HSE06 gives K2CdSiS4 (No. 121) a calculated Eg (direct) of 3.237 eV.

PBEsol gives LaAg2GeSb (No. 129) (remark: without LO-TO splitting) a highest phonon wavenumber at q = 0 (without LO–TO splitting) of 196 cm-1.

HSE06 gives Mg2AgAlTe4 (No. 121) (-0.5% biaxial strain in the (100) plane) a c-axis length of 12.41 angstrom, a volumetric mass density of 4.483 g cm⁻³, a mean nearest-neighbor separation of 2.690 angstrom, a smallest first-neighbour distance of tellurium of 2.624 angstrom, a maximum first-shell Te–neighbour separation r_max of 2.828 angstrom and a strain component in the direction normal to (100) of 0.643 %.

MACE-MPA-0 (machine-learned potential) predicts that Z-phase NbCrN has a volume per atom of 11.3 Å^3/atom. As measured, it has a volume of 11.36 Å³/atom (diffraction).